{"compound": "Ga2AlAs3", "space_group": "P31m, #157", "system": "(10-10) surface, 18.0 Å thick", "method": "PET-MAD-S 1.6 (machine-learned potential)", "surface energy per unit area [J/m2]": 0.7}
{"compound": "Sc4ZrAg5", "space_group": "P4/mmm, #123", "system": "(110) surface, 9.5 Å thick", "method": "r2SCAN", "density of states N(E) averaged over approximately E_F ± 0.2 eV [states/eV per atom]": 0.965}
{"compound": "Zr5Al2Sn", "space_group": "Fmmm, #69", "system": "neutral tin-on-zirconium antisite defect (14-fold site), 32-atom supercell", "method": "r2SCAN", "density of states N(E) averaged over approximately E_F ± 0.4 eV [states/eV per atom]": 0.949}
{"compound": "Co6Cu", "space_group": "C2/m, #12", "system": "ruthenium atom occupying a cobalt lattice site (next to 10 Co and 2 Cu), 1 of 30 replaced", "method": "r2SCAN", "density of states N(E) averaged over approximately E_F ± 0.4 eV [states/eV per atom]": 0.742, "spin polarization near E_F [%]": -61.76, "total spin magnetic moment of the cell [μB]": 55.05, "maximum spin magnetic moment on a single atom [μB]": 1.964}
{"compound": "K2CdSn", "space_group": "Cmcm, #63", "system": "indium atom occupying a cadmium lattice site, 1 of 8 replaced", "method": "r2SCAN", "theoretical occupied-unoccupied gap [eV]": 0.000}
{"compound": "2H-silver aluminium oxide", "system": "copper atom occupying a silver lattice site, 1 of 8 replaced", "method": "rev-vdW-DF2", "remark": "doubtful: it includes the strain energy of another functional's geometry", "substitution energy [eV]": -0.2}
{"compound": "H8CdCuO4Cl4", "space_group": "P-1, #2", "system": "neutral vacancy on the hydrogen sublattice (site 3 of 4), 36-atom supercell", "method": "PBEsol+DMFT", "max. long-lived d moment (PM state) [μB]": 0.886, "largest unscreened (instantaneous) d-shell local moment [μB]": 0.951}
{"compound": "SrMgGe", "space_group": "Pnma, #62", "system": "(001) surface, 8.5 Å thick", "method": "HISS", "CBM depth below vacuum [eV]": 2.1}
{"compound": "Co2Cu2Al", "space_group": "R-3m, #166", "system": "silicon atom occupying an aluminum lattice site, 1 of 7 replaced", "method": "vdW-DF2", "remark": "doubtful: a missing or small moment may come from starting with too little spin, or none", "density of states N(E) averaged over approximately E_F ± 0.4 eV [states/eV per atom]": 0.871}
{"compound": "La3Sc2Ge3", "space_group": "P63/mcm, #193", "system": "neutral germanium-on-scandium antisite defect, 32-atom supercell", "method": "r2SCAN+SOC", "density of states N(E) averaged over approximately E_F ± 0.4 eV [states/eV per atom]": 0.783}
{"compound": "stannite AZTS", "system": "selenium atom occupying a sulfur lattice site, 1 of 16 replaced", "method": "HSE06", "theoretical largest eigenvalue gap in the neighborhood of the Fermi level [eV]": 1.306, "theoretical occupied-unoccupied gap [eV]": 1.306}
{"compound": "InGa3Te2Se2", "space_group": "P3m1, #156", "system": "neutral gallium-on-tellurium antisite defect (site 1 of 4), relative to the pure elements, supercell of 48 atoms", "method": "r2SCAN+D3(BJ)", "E_form [eV]": 2.4}
{"compound": "HfRhNiZn", "space_group": "I-4m2, #119", "method": "MACE-MPA-0 (machine-learned potential)", "enthalpy of formation [eV/atom]": -0.6}
{"compound": "PdNiAuIn2", "space_group": "P3m1, #156", "system": "(11-20) surface, 4.3 Å thick", "method": "r2SCAN+rVV10", "surface energy per unit area [J/m2]": 1.2}
{"compound": "KTlCu2Cl4", "space_group": "I222, #23", "system": "(010) surface, 11.0 Å thick", "method": "r2SCAN", "CBM depth below vacuum [eV]": 2.9}
{"compound": "VCr7", "space_group": "I4/mmm, #139", "system": "(100) surface, 6.0 Å thick", "method": "HSE06", "density of states N(E) averaged over approximately E_F ± 0.2 eV [states/eV per atom]": 0.642}
{"compound": "Ca5Ag", "space_group": "P4/mmm, #123", "system": "(110) surface, 10.7 Å thick", "method": "HSE06", "remark": "doubtful", "density of states N(E) averaged over approximately E_F ± 0.2 eV [states/eV per atom]": 0.945}
{"compound": "Bi2InSb3Te9", "space_group": "P3m1, #156", "system": "neutral vacancy on the tellurium sublattice (site 4 of 9), relative to the pure elements, supercell of 45 atoms", "method": "LDA", "remark": "doubtful: it includes the strain energy of another functional's geometry", "E_form [eV]": 2.1}
{"compound": "half-Heusler ZrCoBi", "experimental value": "Poisson's ratio = 0.278 (polycrystal, 295 K, ultrasonic speeds of sound)", "method": "r2SCAN", "arithmetic mean of the Voigt and Reuss shear moduli [GPa]": 69.95, "Hill Young's modulus E_H [GPa]": 178.0, "elastic stiffness constant C11 [GPa]": 259.4, "elastic stiffness constant C12 [GPa]": 66.01, "elastic stiffness constant C44 [GPa]": 56.19, "Poisson's ratio (Hill)": 0.273}
{"compound": "Cu4Sb4Se3STe4", "space_group": "Pm, #6", "method": "rev-vdW-DF2", "enthalpy of formation [eV/atom]": -0.1}
{"compound": "MnPt2O6", "space_group": "P-31m, #162", "method": "HSE06", "theoretical band gap E_g [eV]": 2.3}
{"compound": "In3Ga5P2As6", "space_group": "P1, #1", "system": "silicon atom occupying an indium lattice site (site 3 of 3), 1 of 6 replaced", "method": "r2SCAN+D3(BJ)-ATM", "remark": "doubtful", "substitution energy [eV]": 1.2}
{"compound": "In3AlSe6", "space_group": "Cm, #8", "system": "bismuth atom occupying a selenium lattice site (site 2 of 6), 1 of 18 replaced", "method": "r2SCAN+D3(BJ)", "remark": "doubtful", "substitution energy [eV]": 1.9}
{"compound": "GdSeO3Cl", "space_group": "Pnma", "system": "(010) surface, 3.5 Å film", "method": "r2SCAN", "total magnetic moment per atom [μ_B/atom]": 1.2}